Calculated properties

MgCd2Hg2Te5 (space group No. 119), uniaxially strained by -2% along [001] | TASK | calculated min. direct gap: 1.074 eV
C12H8AuN5O3 (space group No. 5) | HISS | calculated min. direct gap: 2.815 eV | direction-averaged hole mass m_h (harmonic mean): 1.463 m0
Zn3Hg2S4Te (space group Imm2), -0.8% biaxial strain in the (001) plane | mBEEF | calculated min. direct gap: 0.373 eV
Ga2AlN3 (space group No. 156), (0001) in-plane biaxial strain of -2% | GW (G0W0@HSE06) | calculated min. direct gap: 4.467 eV [measured: Ga2AlN3 (alloy, P63mc): band gap = 4.09 eV (film, photoluminescence peak)]
BaSrPb2Se4 (space group P2/m) | LDA | calculated min. direct gap: 1.246 eV
chalcopyrite-type CuPN2, (100) in-plane biaxial strain of -0.8% | HSE06 | calculated min. direct gap: 3.727 eV | E(ε) − E(0): 1.506 meV/atom | ⟨σ_∥⟩ (tension positive): -2.898 GPa
Ca3Hf2Se7 (space group No. 139) | MVS | calculated min. direct gap: 1.135 eV
SiBi4Te7 (space group No. 164), (0001) in-plane biaxial strain of -0.75% | EV93 | calculated min. direct gap: 0.801 eV
CaV2O6 (space group P-31m), on the lattice of SrV2O6 | B3LYP | calculated min. direct gap: 3.468 eV
PbGe3Se2Te2 (space group No. 42) | HISS | calculated min. direct gap: 0.735 eV | direction-averaged hole mass m_h (harmonic mean): 0.141 m0
C8H18N4O6 (space group No. 14), at 2 GPa | N12 | calculated min. direct gap: 3.661 eV
ScHfNO2 (space group No. 24), (001) in-plane biaxial strain of -1% | PBEsol | calculated min. direct gap: 2.718 eV
Bi2Ge3O9 (space group No. 176), (0001) in-plane biaxial strain of +0.5% | MS-PBEl | calculated min. direct gap: 3.370 eV
CsKI2O6 (space group Pm), +0.75% biaxial strain in the (001) plane | DD-RSH-CAM | calculated min. direct gap: 5.869 eV
tetragonal CaTiO3 (space group I4/mcm) | PBE0 | calculated min. direct gap: 4.583 eV [measured: CaTiO3 (orthorhombic perovskite, Pnma): smallest direct gap = 3.5 eV (Gamma-Gamma, approximate)]
In5GaP5As (space group P3m1) | LAK | calculated min. direct gap: 0.712 eV